First-principles data

| crystal | space group | case | theory | remark | result | experiment |
|---|---|---|---|---|---|---|
| Pt3TeSSe4 | - | sheet, +1.6% uniaxial strain along a shortest lattice vector | PBEsol | doubtful | conduction band minimum below the vacuum level 4.6 eV | - |
| GeBiSbTe4 | - | sheet, +2% biaxial strain in its plane | WC | - | computed minimum direct energy gap 0.486 eV | - |
| PbSiP$_2$ | R3m | under 2 GPa | rVV10 | - | cell volume per atom 25 Å³ per atom | - |
| Hf$_2$ZrS$_6$ | - | ultrathin sheet | WC | - | E$_{vac}$ − E$_{VBM}$ 6.3 eV | - |
| Cd3ZnSe4 | Pm | +2.4% uniaxial strain along [100] | LDA | - | computed band-gap energy 0.4 eV | - |
| Li$_2$CaMgP$_2$O$_8$ | P$\bar{3}$ | - | SevenNet-0 (machine-learned potential) | - | c$_{44}$ 45.79 GPa; Poisson's ratio (Hill) 0.304; polycrystalline P-wave velocity 6.823 km/s; transverse elastic wave velocity in the polycrystal 3.623 km/s; θ$_D$ from the mean sound velocity 546.2 K | - |
| ordered Zr$_{0.75}$Ti$_{0.25}$O$_2$ | C222 | -0.75% equibiaxial strain in (100) | rigid-ion Morse (force field) | - | cell volume per atom 13 Å³ per atom | - |
| zinc-blende scandium mononitride | - | - | PBEsol | - | static ε$_r$ 13 | ScN (Fm-3m): static permittivity 29.5 (film, spectroscopic ellipsometry) |
| ordered LiTa$_{0.5}$Nb$_{0.5}$O$_3$ | C2 | - | LDA | - | electron effective mass 1.67 mₑ | - |
| ordered In$_{0.8}$Ga$_{0.2}$As$_{0.2}$Sb$_{0.8}$ | Cm | - | rSCAN | doubtful: it includes the strain energy of another functional's geometry | formation energy per atom -0.3 eV atom⁻¹ | - |
| beta-HgS | F-43m | on the lattice of CdS | r2SCAN | - | ⟨d$_{NN}$⟩ 2.542 angstrom; mean Hg-site bond distance (CN = 4) 2.542 angstrom | - |
| CdMnTe2 | P3m1 | - | HSE06 | not the ground state | computed band-gap energy 1.6 eV | CdMnTe2 (alloy, F-43m): band gap 2.2 eV (293 K, optical absorption edge) |
| Al2SeS | P-6m2 | - | LDA | - | electron effective mass 0.79 mₑ | - |
| ordered CsSnCl$_{1.5}$Br$_{1.5}$ | Pmm2 | - | PBEsol | - | hole effective mass (harmonic mean over directions) 0.046 mₑ | - |
| α-LiH2N | I-4 | - | PBEsol | - | formation energy per atom -0.6 eV atom⁻¹ | formation enthalpy -43.5 kcal/mol (298 K) |
| NaKZnO$_2$ | I4mm | under 7.5 GPa | PBE+D3(BJ) | - | computed minimum direct energy gap 1.948 eV | - |
| Pb$_3$SnO$_4$ | Pm | +1% equibiaxial strain in (001) | LDA | - | cell volume per atom 18 Å³ per atom | - |
| ordered Sc$_{0.5}$Ga$_{0.5}$N | P4/mmm | - | r2SCAN | - | formation energy per atom -1.1 eV atom⁻¹ | - |
| ordered GaSe$_{0.75}$S$_{0.25}$ | - | ultrathin sheet | LAK | doubtful: it includes the strain energy of another functional's geometry | formation energy per atom -0.7 eV atom⁻¹ | - |
| ordered PbS$_{0.5}$Te$_{0.5}$ | R$\bar{3}$m | +1% equibiaxial strain in (11$\bar{2}$0) | PBEsol | - | lattice constant a 4.384 angstrom; c 21.53 angstrom; ρ 8.051 g/cm^3; ⟨d$_{NN}$⟩ 3.033 angstrom; min. Te–1NN distance 3.199 angstrom; first-shell Te bond distance (max.) 3.215 angstrom | - |
| Mg$_2$Zn$_4$Se$_3$Te$_3$ | P3m1 | - | MACE-MPA-0+D3(BJ) (machine-learned potential) | - | c$_{44}$ 13.24 GPa | - |
| ZrSiS | P4/nmm | - | LDA | doubtful | c$_{44}$ 88.85 GPa; Poisson's ratio (Hill) 0.223; polycrystalline P-wave velocity 7.418 km/s; transverse elastic wave velocity in the polycrystal 4.429 km/s; θ$_D$ from the mean sound velocity 576.5 K | - |
| Ti$_4$Mo$_2$CN | P$\bar{3}$m1 | under 4 GPa | PBE | - | density of states N(E) averaged over approximately E$_F$ ± 0.2 eV 0.886 states/eV per atom | - |
| NaCl-type sodium bromide | - | under 8 GPa | PBE | - | ⟨ε$_∞$⟩ 3.112; directionally averaged long-wavelength refractive index 1.764; extraordinary minus ordinary refractive index 0.000 | NaBr (Fm-3m) at ambient pressure: refractive index 1.642 (at 589 nm); NaBr (NaCl structure, Fm-3m) at ambient pressure: electronic permittivity 2.62 (square of refractive index) |
| LiCuO | I4/mmm | - | PBE+D3(BJ) | - | computed minimum direct energy gap 1.845 eV | - |
| MgSn5O6 | Cm | at 5 GPa | PBE0@PBE | - | computed minimum direct energy gap 1.867 eV | - |
| SnTi$_3$S$_8$ | P$\bar{4}$ | - | PBEsol | - | electron effective mass 1.68 mₑ | - |
| In$_4$GaAlP$_6$ | Cm | +1.5% [100] uniaxial strain | PBEsol | - | hole effective mass (harmonic mean over directions) 0.168 mₑ; E(ε) − E(0) 1.107 meV atom⁻¹; uniaxial stress (tension positive) 1.076 GPa | - |
| Zr$_2$Ti$_2$VN$_5$ | R$\bar{3}$m | +1.6% equibiaxial strain in (0001) | SevenNet-0 (machine-learned potential) | - | E(ε) − E(0) 4.826 meV atom⁻¹; average in-plane stress (tensile positive) 4.539 GPa | - |
| half-Heusler niobium iron antimonide | - | - | PBEsol | - | G$_{VRH}$ 87.32 GPa; isotropic Young's modulus in the Voigt–Reuss–Hill (VRH) scheme 226.2 GPa; c$_{11}$ 342.0 GPa; c$_{12}$ 105.4 GPa; c$_{44}$ 71.13 GPa | - |
| CSi5 | P-6m2 | -0.5% biaxial strain in the (0001) plane | r2SCAN | - | lattice constant a 3.558 angstrom; c 18.10 angstrom; ρ 2.551 g/cm^3; ⟨d$_{NN}$⟩ 2.125 angstrom; min. Si–1NN distance 1.925 angstrom; first-shell Si bond distance (max.) 2.353 angstrom | - |
| ordered Ta$_{0.5}$Nb$_{0.5}$N | C2 | - | PET-OMat-S+D3(BJ) (machine-learned potential) | - | formation energy per atom -1.2 eV atom⁻¹ | - |